With r²SCAN, we obtain for YVN₂ (space group P6₃/mmc, #194) (at the lattice parameters of YNbN₂) a mean nearest-neighbour distance of 2.264 angstrom and an average V-site bond length (6 nearest neighbors) of 2.222 angstrom.

With r²SCAN, we obtain for Rh₇Ga (space group Fm3̄m, #225) (+2.4% [001] uniaxial strain, lateral dimensions fixed) a mean nearest-neighbour distance of 2.686 angstrom, a d_min(Rh–first shell) of 2.686 angstrom and a longest Rh bond length in the first coordination shell of 2.719 angstrom.

With GGA-PBEsol, we obtain for ordered Co₂Si₀.₅Ge₀.₅ (space group Imma, #74) (at the lattice parameters of Pd₄SiGe) a mean nearest-neighbour distance of 2.492 angstrom and an average distance from the Co site to the atoms in its nearest-neighbour shell of 2.589 angstrom.

With r²SCAN, we obtain for Au₂O₃ (gold(III) oxide) (space group Fdd2, #43) (remark: doubtful: two programs disagree under PBEsol) a mean nearest-neighbour distance of 1.984 angstrom, an a of 10.56 angstrom, a lattice parameter b of 12.89 angstrom and an average Au-site bond length (4 nearest neighbors) of 2.023 angstrom. As measured, it has a = 10.52, b = 12.827, c = 3.838 Å (diffraction, on the paper's own axes).

Calculations on ScZn2Sb (space group I4/mmm) (on the lattice of ScAu2Sb) with r²SCAN yield a mean nearest-neighbour distance of 2.992 angstrom and an average Zn-site bond length (12 nearest neighbors) of 3.044 angstrom.

With r²SCAN, we obtain for L12 trinickel aluminide ((110) biaxial strain, ε∥ = +3.6%, ε⊥ = 0) a mean nearest-neighbour distance of 2.493 angstrom, a d_min(Ni–first shell) of 2.493 angstrom and a longest Ni bond length in the first coordination shell of 2.583 angstrom.

With r²SCAN, we obtain for HfZrGeN (space group P6̄m2, #187) (at the lattice parameters of HfZrSnN) a mean nearest-neighbour distance of 2.469 angstrom and an average Ge-site bond length (12 nearest neighbors) of 3.141 angstrom.

With r²SCAN, we obtain for NiAs-type titanium arsenide (space group P6₃/mmc, #194) ([112̄0]–[11̄00] shear strain: +1.5%) a mean nearest-neighbour distance of 2.598 angstrom, a d_min(Ti–first shell) of 2.598 angstrom and a longest Ti bond length in the first coordination shell of 2.607 angstrom.

With HSE06+D3, we obtain for Y2CBr2 (space group R-3m) (+3.6% shear strain between [11-20] and [0001]) a mean nearest-neighbour distance of 2.671 angstrom, a d_min(Br–first shell) of 2.882 angstrom and a longest Br bond length in the first coordination shell of 2.888 angstrom.

With r²SCAN, we obtain for Ba2FeO2F2 (space group I4/mmm) (on the lattice of Sr2FeO2F2) a mean nearest-neighbour distance of 2.279 angstrom and an average Ba-site bond length (8 nearest neighbors) of 2.569 angstrom.

With r²SCAN, we obtain for Au₂ZnSnTe₄ (space group I4̄2m, #121) (at the lattice parameters of Ag₂ZnSnTe₄) a mean nearest-neighbour distance of 2.729 angstrom and an average Au-site bond length (4 nearest neighbors) of 2.742 angstrom.

With r²SCAN, we obtain for LaHfNbO₆ (space group P3̄1c, #163) ((0001) biaxial strain, ε∥ = +1%, ε⊥ = 0) a mean nearest-neighbour distance of 2.065 angstrom, a d_min(Hf–first shell) of 2.088 angstrom and a longest Hf bond length in the first coordination shell of 2.088 angstrom.